{"compound": "SrYAu2Zn2", "space_group": "C2/m", "method": "SevenNet-l3i5 (machine-learned potential)", "bulk modulus [GPa]": 50}
{"compound": "monoclinic Y₃RhNi(0 1 0) surface", "space_group": "P2₁/m, #11", "system": "film thickness 7.9 Å", "method": "r²SCAN+rVV10", "density of states within about 0.2 eV of the Fermi level [states/eV per atom]": 0.819}
{"compound": "rhombohedral Sc₂Co₃Pt", "space_group": "R3̄m, #166", "method": "WC", "density of states within about 0.4 eV of the Fermi level [states/eV per atom]": 1.045, "spin polarisation near the Fermi level [%]": -29.81, "largest spin moment on one atom [μB]": 0.947}
{"compound": "monoclinic Fe₂Co₅NiPd₄", "space_group": "Cm, #8", "method": "HSE06", "remark": "doubtful: the cells may be in different spin or electronic states, so their differences needn't come from the stated change", "magnetic moment [μB/atom]": 1.6}
{"compound": "tetragonal Cs₂MgCl₄(1 0 0) surface", "space_group": "I4/mmm, #139", "system": "film thickness 12.6 Å", "method": "r²SCAN", "surface energy [J/m2]": 0.2}
{"compound": "orthorhombic gallium monoxide", "space_group": "Immm, #71", "system": "Cd_Ga, site fraction 1/18", "method": "r²SCAN", "lattice constant a [Å]": 3.338, "lattice constant b [Å]": 3.954, "lattice constant c [Å]": 8.277, "mean distance from the doped site to its 4 nearest neighbours [Å]": 2.267, "change in volume per atom [%]": 2.068}
{"compound": "TaP", "space_group": "I41md", "system": "(100) surface, 6.6 Å film", "method": "HSE06", "calculated band gap [eV]": 0.0, "measured": "bulk TaP (I41md): band gap 0 eV (metallic, no gap)"}
{"compound": "monoclinic In₅GaSb₆", "space_group": "C2, #5", "method": "PBEsol", "lowest optical phonon at the zone centre (negative if imaginary) [cm⁻¹]": 37.72}
{"compound": "orthorhombic FeNi₄Al₃", "space_group": "Cmmm, #65", "method": "PBEsol", "remark": "not the ground state", "volume [Å³/atom]": 12}
{"compound": "Ti₂WB₂", "system": "film, in (100) orientation,, approximately 9 Å thick, indexed in the ordered unit cell, with Zr on the outermost Ti sites", "method": "r²SCAN", "density of states within about 0.2 eV of the Fermi level [states/eV per atom]": 0.552}
{"compound": "hexagonal Y₂PtSi₃", "space_group": "P6/mmm, #191", "system": "Al_Pt, site fraction 1/4", "method": "HSE06", "density of states within about 0.4 eV of the Fermi level [states/eV per atom]": 0.244}
{"compound": "rhombohedral TaNb₂C₂(112̄0) surface", "space_group": "R3̄m, #166", "system": "film thickness 7.8 Å", "method": "HSEsol+SOC", "calculated band gap [eV]": 0.0}
{"compound": "orthorhombic ordered Hg₀.₂₅Zn₀.₇₅Se₀.₂₅Te₀.₇₅", "space_group": "Amm2, #38", "system": "In_Zn (next to 1 Se and 3 Te), site fraction 1/12", "method": "HSE06", "calculated widest gap near the Fermi level [eV]": 0.647, "calculated gap between filled and empty levels [eV]": 0.000}
{"compound": "monoclinic ordered Hg₀.₆Zn₀.₄Se₀.₄Te₀.₆", "space_group": "Cm, #8", "method": "PET-OMAD-S (machine-learned potential)", "remark": "without LO-TO splitting", "highest zone-center phonon [cm-1]": 200}
{"compound": "RuCuO₄", "system": "film, in (010) orientation,, t_film ≈ 9 Å, surface ∥ parent {100}_tet, Se replacing the outermost O", "method": "SCAN+rVV10", "density of states within about 0.2 eV of the Fermi level [states/eV per atom]": 0.491}
{"compound": "VCrFeSi", "space_group": "F-43m", "method": "SevenNet-0 (machine-learned potential)", "lowest optical phonon at the zone centre (negative if imaginary) [cm⁻¹]": -59.26}
{"compound": "Li2TaO3", "space_group": "C2/m", "system": "(010) surface, 8.8 Å film", "method": "TASK", "ionization potential [eV]": 3.7}
{"compound": "InAl₂NAs₂", "system": "film, in (112̄0) orientation,, approximately 8 Å thick, indexed in the ordered unit cell, with Sb on the outermost As sites", "method": "LDA", "ionization potential [eV]": 5.3}
{"compound": "BaAl2Sn2", "space_group": "P4/nmm", "method": "PET-OMAD-S (machine-learned potential)", "bulk modulus [GPa]": 46}
{"compound": "tetragonal ordered Ga₀.₁₂₅Al₀.₈₇₅P", "space_group": "P4̄2m, #111", "method": "r²SCAN", "lattice constant a [Å]": 5.478, "lattice constant c [Å]": 10.94}
{"compound": "tetragonal MgMnP(1 0 0) surface", "space_group": "P4/nmm, #129", "system": "film thickness 5.6 Å", "method": "r²SCAN", "surface energy [J/m2]": 1.2}
{"compound": "monoclinic Gd₆AsO₈", "space_group": "Cm, #8", "system": "dopants on mutually distant sites", "method": "HSE12s", "remark": "doubtful: it includes the strain energy of another functional's geometry", "interaction energy of the pair (negative for attraction) [eV]": -5.529}
{"compound": "trigonal Ca₂Pd₉Sb₄", "space_group": "P3̄m1, #164", "system": "Y_Ca, 25% Y-doped", "method": "HSEsol", "density of states within about 0.4 eV of the Fermi level [states/eV per atom]": 0.365}
{"compound": "cotunnite-type ZrO2", "space_group": "Pnma", "method": "r²SCAN", "remark": "doubtful: two programs disagree under PBEsol", "refractive index at 193 nm": 3.278, "measured": "ZrO2 (phase not stated): refractive index 2.19 (average index)"}